Calculations on the (11$\bar{2}$0) surface plane of Ti$_{2}$Ta$_{2}$Ru$_{3}$Cu (R3m) (t$_{film}$ = 8.7 Å) with r2SCAN+D3(BJ)-ATM (remark: doubtful: it includes the strain energy of another functional's geometry) yield an E$_{surf}$ of 2.5 J/m^2.

Calculations on the (100) surface of BaSrMg2Bi4 (I4mm) (4.6 Å film) with GGA-PBEsol yield an ionisation energy of 4.0 eV.

With DFT-LDA, we obtain for PdPt$_{3}$Se$_{8}$ (R$\bar{3}$) (remark: doubtful: differences from other cells or methods may come from unequal k-meshes, smearings or other settings) a shear modulus (VRH average) of 37.40 GPa, a Young's modulus E in the Hill approximation of 102.5 GPa, an elastic stiffness constant C$_{11}$ of 180.6 GPa, an elastic stiffness constant C$_{12}$ of 108.7 GPa, an elastic stiffness constant C$_{13}$ of 106.5 GPa and an elastic stiffness constant C$_{33}$ of 181.3 GPa.

Calculations on a (110)-oriented film of Sr$_{3}$Zn$_{2}$Sn$_{4}$ (around 9 Å in thickness, indices relative to the ordered structure's axes, outermost Sn exchanged for Pb) with mBEEF yield a work function Φ of 3.3 eV.

Calculations on a neutral Pd-site vacancy ($\mathrm{V_{Pd}}$) (14-fold site) in MgTi$_{2}$Pd$_{4}$Zn (R$\bar{3}$m) (32-atom host supercell, chemical potentials taken from the elemental phases) with GGA-PBEsol yield a formation energy of 1.8 eV.

Calculations on Co2Pt3Ni4 (C2/m) with GGA-PBEsol yield a volume per atom of 12 A^3/atom.

Calculations on a neutral F-site vacancy ($\mathrm{V_{F}}$) (site 1 of 2) in CaIrO3-type NaZnF$_{3}$ (periodic cell with 30 atoms) with PBEsol+D3(BJ) yield a max. atomic spin moment m$_{s}$ of 0.120 μ_B.

With r2SCAN+D3(BJ), we obtain for a substitutional Se impurity at the P site ($\mathrm{Se_{P}}$) (site 5 of 5) in InGa$_{5}$P$_{5}$As (Cm) (1/15 substitution) an energy of substitution of 0.6 eV.

Calculations on a two-dimensional structure of TiP$_{2}$O$_{6}$F$_{2}$ (P$\bar{3}$m1) (2 monolayers) with HSE06+D3 yield a mean nearest-neighbour distance of 1.546 Å, a thickness between the outermost atoms of 12.27 Å and an average spacing between neighboring layers of 6.143 Å.

Calculations on a substitutional Sn impurity at the Sb site ($\mathrm{Sn_{Sb}}$) in CoNi$_{2}$Sb (P4/mmm) (25% Sn substitution) with r²SCAN yield a lattice parameter a of 3.651 Å, a lattice constant c of 3.727 Å, an average distance from the dopant site to its 12 nearest neighbors of 2.604 Å and a per-atom volume change ΔV/V$_{0}$ of 0.051 %.

With PET-OMat-S (machine-learned potential), we obtain for CsNa2Ag3P2 (C2/m) a volume per atom of 26 A^3/atom.

Calculations on the (10-11) surface of CoCu (R-3m) (6.4 Å film) with PET-OMat-S (machine-learned potential) yield an E$_{surf}$ of 1.9 J/m^2.

With HSE, we obtain for a substitutional Pb impurity at the In site ($\mathrm{Pb_{In}}$) in MgLaAgIn (F$\bar{4}$3m) (1/8 substitution) an energy of substitution of 0.0 eV.

Calculations on the (010) surface of Sc4STe5 (C2/m) (7.8 Å film) with GGA-PBEsol (remark: doubtful: the gap is so narrow that the bands may be crossed or inverted) yield a calculated smallest direct gap of 0.225 eV.

Calculations on Ru substituting for Co in Ir3Co (Pmmm) (12.5% Ru) with GGA-PBEsol yield a density of states within about 0.4 eV of the Fermi energy of 1.112 states/eV per atom, a spin polarization near E$_{F}$ of -4.13 %, a total spin magnetic moment of the cell of 8.113 μ_B and a max. atomic spin moment m$_{s}$ of 1.186 μ_B.

Calculations on the neutral Cu self-interstitial ($\mathrm{Cu_{i}}$) in SrCuCrS$_{3}$ (P2$_{1}$/m) (24-atom host supercell, chemical potentials taken from the elemental phases) with r2SCAN+rVV10 yield a formation energy of 1.6 eV.

With r²SCAN, we obtain for C substituting for N (site 7 of 8) in Sc5In2GaN8 (Cm) (1 in 32) a lattice parameter a of 20.69 Å, a b of 3.214 Å, a lattice constant c of 5.552 Å, an average distance from the dopant site to its 6 nearest neighbors of 2.243 Å and a per-atom volume change ΔV/V$_{0}$ of 0.325 %.

Calculations on a neutral Ba-site vacancy ($\mathrm{V_{Ba}}$) (site 1 of 2) in Ba$_{3}$Sc$_{2}$NbO$_{9}$ (P$\bar{3}$m1) (30-atom host supercell, chemical potentials taken from the elemental phases) with SevenNet-l3i5 (machine-learned potential) yield a formation energy of 8.5 eV.

Calculations on a substitutional P impurity at the Se site ($\mathrm{P_{Se}}$) (site 1 of 2) in Hg$_{2}$Zn$_{2}$SeTe$_{3}$ (Pm) (1/4 substitution) with r2SCAN+D3(BJ) yield an energy of substitution of 1.1 eV.

Calculations on Ba$_{2}$InPbP (P2$_{1}$/m) with PET-MAD-S 1.6 (machine-learned potential) (remark: without LO-TO splitting) yield a highest optical phonon frequency at Γ of 323 cm-1.

Calculations on a neutral Ba-site vacancy ($\mathrm{V_{Ba}}$) in Ba$_{2}$UCu$_{2}$S$_{5}$ (C2/m) (periodic cell with 30 atoms) with LDA+U (remark: doubtful: the moment doesn't fit the electron count, so bands are partly filled on this k-mesh) yield a total spin magnetic moment of the cell of 4.304 μ_B and a max. atomic spin moment m$_{s}$ of 1.682 μ_B.

Calculations on a two-dimensional structure of USeO$_{5}$ (P2$_{1}$/m) (2 monolayers) with rVV10 (remark: doubtful) yield a conduction-band effective mass of 9.25 m₀.

With SevenNet-l3i5 (machine-learned potential), we obtain for Ca2Ge3O8 (C2/m) a lowest ω$_{opt}$(Γ) (< 0 if imaginary) of 125.6 cm-1.

With HSE, we obtain for a substitutional Na impurity at the Ga site ($\mathrm{Na_{Ga}}$) in chalcopyrite AgGaS$_{2}$ (1/10 substitution) (remark: doubtful: it includes the strain energy of another functional's geometry) an energy of substitution of 3.1 eV.

Calculations on a (10$\bar{1}$0)-oriented film of Ca$_{3}$IrAl$_{3}$Si$_{2}$ (thickness: approx. 12 Å, indexing: ordered cell) with DFT-LDA yield a work function Φ of 3.2 eV.

Calculations on MgTl$_{2}$SiSe$_{4}$ (I$\bar{4}$2m) with GGA-PBEsol (remark: without LO-TO splitting) yield a highest optical phonon frequency at Γ of 404 cm-1.

Calculations on Ta (Im$\bar{3}$m) with GGA-PBEsol yield a volume per atom of 18 A^3/atom. As measured, it has a volume of 18.01 Å³/atom (diffraction).

With r²SCAN, we obtain for a substitutional Ni impurity at the Cr site ($\mathrm{Ni_{Cr}}$) (site 1 of 3) in Cr$_{3}$HfTi$_{2}$N$_{6}$ (P3m1) (1/12 substitution) (remark: doubtful: two programs disagree under PBEsol) a spin polarization near E$_{F}$ of -12.81 % and a total spin magnetic moment of the cell of 31.32 μ_B.

With r2SCAN+D3(BJ), we obtain for a substitutional Bi impurity at the Pt site ($\mathrm{Bi_{Pt}}$) (site 1 of 2) in TiPt$_{3}$S$_{8}$ (P$\bar{3}$m1) (1/12 substitution) a lattice parameter a of 3.528 Å, a lattice constant c of 21.68 Å, an average distance from the dopant site to its 6 nearest neighbors of 2.640 Å and a per-atom volume change ΔV/V$_{0}$ of 2.788 %.

Calculations on Sr$_{3}$SiN$_{3}$ (R$\bar{3}$) with r²SCAN yield a ρ of 4.334 g cm⁻³, a mean nearest-neighbour distance of 2.126 Å, a lattice parameter a of 9.565 Å, a lattice constant c of 9.660 Å and an average distance from Si to its 3 nearest neighbors of 1.781 Å.

Calculations on CoTeBr (R3m) with LDA+U yield a volume per atom of 22 A^3/atom.

With HSE, we obtain for a substitutional Nd impurity at the La site ($\mathrm{Nd_{La}}$) in rhombohedral LaGaO$_{3}$ (12.5% Nd substitution) a calculated energy gap between occupied and unoccupied states of 5.047 eV, a total spin magnetic moment of the cell of 3 μ_B and a max. atomic spin moment m$_{s}$ of 2.820 μ_B.